DFT results

Within DFT (PBEsol), tetragonal PbTiO3 in P4mm (-1% biaxial strain in the (001) plane) is found to have a polycrystalline transverse sound velocity of 2.229 km/s and an elastic-constant Debye temperature TD of 314.6 K. Experimentally, unstrained PbTiO3 (P4mm) has a Debye temperature of 337 K (polycrystal, calorimetric, specific heat). Within DFT (PBEsol), zinc-blende ZnS in F-43m (+1% biaxial strain in the (001) plane) is found to have a polycrystalline transverse sound velocity of 2.869 km/s and an elastic-constant Debye temperature TD of 356.1 K. In experiments on unstrained ZnS (F-43m), the transverse speed of sound is 2.776 km/s (295 K, Voigt-Reuss-Hill average of measured elastic constants). In experiments on unstrained ZnS (cubic, F-43m), the Debye temperature is 315 K (300 K). cubic titanium aluminum indium carbide (Ti6AlInC2) in Fm-3m was studied in PET-MAD-S 1.6 (machine-learned potential), where its polycrystalline transverse sound velocity equals 3.790 km/s and its elastic-constant Debye temperature TD equals 512.7 K. Within DFT (PBEsol), orthorhombic ordered Sn0.5Si0.5O2 in Cmmm is found to have a polycrystalline transverse sound velocity of 4.688 km/s and an elastic-constant Debye temperature TD of 722.8 K. Within PET-OMAD-S (machine-learned potential), rhombohedral tantalum vanadium boride (Ta2VB6) in R-3m is found to have a polycrystalline transverse sound velocity of 4.524 km/s and an elastic-constant Debye temperature TD of 723.0 K. B2AsSb in P-4m2 was studied in DFT (PBEsol), where its polycrystalline transverse sound velocity equals 4.214 km/s and its elastic-constant Debye temperature TD equals 551.9 K. Within DFT (PBEsol), Y2AsP in P4/mmm is found to have a polycrystalline transverse sound velocity of 3.374 km/s and an elastic-constant Debye temperature TD of 391.8 K. Within PET-OMAD-S (machine-learned potential), cubic ordered Sr0.75Ca0.25F2 in Pm-3m is found to have a polycrystalline transverse sound velocity of 2.992 km/s and an elastic-constant Debye temperature TD of 400.6 K. cubic ordered Mg0.25Zn0.75O in Pm-3m was studied in PET-OMAD-S (machine-learned potential), where its polycrystalline transverse sound velocity equals 3.753 km/s and its elastic-constant Debye temperature TD equals 585.6 K. SnSi3 in Fmm2 (+0.5% biaxial strain in the (001) plane) was studied in DFT (PBEsol), where its polycrystalline transverse sound velocity equals 3.165 km/s and its elastic-constant Debye temperature TD equals 360.9 K. cubic ordered Mg2Si0.25Ge0.75 in Pm-3m was studied in DFT-LDA, where its polycrystalline transverse sound velocity equals 3.918 km/s and its elastic-constant Debye temperature TD equals 467.8 K. Within DFT (PBEsol), wurtzite AlN (-1% (0001) biaxial strain) is found to have a polycrystalline transverse sound velocity of 6.044 km/s and an elastic-constant Debye temperature TD of 918.6 K. When unstrained AlN (P63mc) is measured, the transverse speed of sound is 6360 m/s and the Debye temperature is 1150 K (298 K).